Simulation summary

According to r2SCAN+rVV10, PbSnMo$_{2}$S$_{6}$ (space group Pc) has a Debye mean of the sound speeds of 1.72 km/s, a highest sound speed in any direction of 5.41 km/s, a lowest sound speed in any direction of 0.52 km/s, an acoustic impedance of a polycrystal of 19.8 MRayl and a least lattice thermal conductivity at 300 K by Cahill's model of 0.51 W/(m K).

According to r²SCAN, K$_{2}$LaTa$_{2}$O$_{7}$ (space group I4/mmm) has a calculated band gap of 0.00 eV.

According to r2SCAN+U, MnPdF$_{4}$ (space group Pmn2$_{1}$) has an energy of formation of -2.19 eV per atom.

At the a learned potential, Reuss's bound at 300 K, on a structure that the potential relaxed and DFT didn't level, Ca$_{4}$FeO$_{5}$ (space group R$\bar{3}$m) shows a Reuss bulk modulus at 300 K by a learned potential of 120.8 GPa.

According to r²SCAN, LiAgF$_{3}$ (space group P2$_{1}$/c) has a density of 4.39 g/cm³, an energy above competing phases of 48 meV/atom and a cohesive energy of 3.43 eV/atom.

At the r²SCAN level, L10 MnPd (space group P4/mmm) shows a shear modulus of 74 GPa and a Young's modulus of 188 GPa.

At the r²SCAN level, U$_{3}$BC$_{3}$ (space group P4/nmm) shows a volume of 13.9 Å³ per atom.

At the r²SCAN level, Co$_{9}$H (space group P$\bar{3}$m1) shows a net moment of 1.58 μB per atom.

At the HSE06 level, NiMnF$_{6}$ (space group R$\bar{3}$) shows a calculated band gap of 3.74 eV.

At the r2SCAN+rVV10 level, RbInTeSe (space group Imm2) shows an energy of formation of -0.95 eV per atom.

According to PBE, Sc$_{2}$NiSi$_{2}$ (space group Immm) has a calculated band gap of 0.00 eV.

At the r2SCAN+U level, KMn$_{2}$F$_{7}$ (space group Cmce) shows a density of 3.75 g/cm³ and an energy above competing phases of 90 meV/atom.

At the vdW-DF3-opt2 level, BaCuScSe$_{3}$ (space group C2/m) shows a calculated least direct gap of 0.44 eV.

At the r²SCAN level, Cs3PO4 (space group P21/m) shows a calculated least direct gap of 4.35 eV.

According to r2SCAN+D4, HfTeSe (space group P3m1) has an energy of formation of -1.26 eV per atom.

According to HSE06, Cs$_{2}$AgBSe$_{4}$ (space group P$\bar{1}$) has a calculated band gap of 2.26 eV.

At the r²SCAN level, scheelite-type SrMoO$_{4}$ (space group I4$_{1}$/a) shows a density of 4.69 g/cm³, an energy above competing phases of -263 meV/atom and a cohesive energy of 5.90 eV/atom. Experimentally, it has a density of 4.662 g/cm³ (scheelite).

According to r2SCAN+rVV10, HgSiF$_{6}$ (space group R$\bar{3}$) has a density of 5.93 g/cm³, an energy above competing phases of -33 meV/atom and a cohesive energy of 4.14 eV/atom.

According to r²SCAN, ThFe$_{4}$As$_{2}$ (space group P4$_{2}$/mnm) has an energy of formation of -0.40 eV per atom.

At the r2SCAN+U level, Ba$_{2}$UTiO$_{6}$ (space group Immm) shows a volume of 15.0 Å³ per atom.

According to r2SCAN+U, LiNbO3-type FeScO$_{3}$ has a bulk modulus of 195 GPa.

At the PET-OMat level, CeIr2B2 (space group Fddd) (temperature: 1200) shows a mean linear thermal expansion from 300 K to 1200 K in dynamics under a universal potential of 8.1 10⁻⁶/K and a largest less least expansion among the cell's axes, from 300 K to 1200 K, in dynamics under a universal potential of 15.9 10⁻⁶/K.

At the r²SCAN level, Li$_{4}$MgF$_{6}$ (space group C2) shows a volume of 9.1 Å³ per atom.

According to r²SCAN, Ba$_{2}$WCu$_{2}$P$_{4}$ (space group P4$_{2}$/nnm) has a net moment of 0.00 μB per atom.

At the r2SCAN+rVV10 level, Tl2HgTe4 (space group I-4) shows a net moment of 0.00 μB per atom.

At the r2SCAN+rVV10 level, La$_{2}$MnO$_{4}$ (space group I4/mmm) shows a density of 6.80 g/cm³, a cohesive energy of 6.48 eV/atom and a states at Fermi level of 0.123 per eV per atom.

At the r²SCAN level, FeRh2Cu (space group Fm-3m) shows a volume of 13.0 Å³ per atom.

According to r²SCAN, Mn$_{5}$Co$_{2}$Ga (space group Pmn2$_{1}$) has a volume of 13.0 Å³ per atom.

At the a Pourbaix diagram (r2SCAN+U, with tabulated energies of ions and oxides) level, inverse spinel NiCo$_{2}$O$_{4}$ (space group Imma) shows a volume of the solids with oxygen that it turns into where it is least stable at pH 14 from 0.6 to 1.5 V, over its own of 0.0.

According to PBE, NiSnSe (space group Pca2$_{1}$) has an energy of formation of -0.33 eV per atom.

At the r²SCAN level, Na6MgSeS3 (space group P63mc) shows an energy of formation of -1.34 eV per atom.

At the HSE06 level, PaF$_{5}$ (space group P4/n) shows a calculated band gap of 5.75 eV.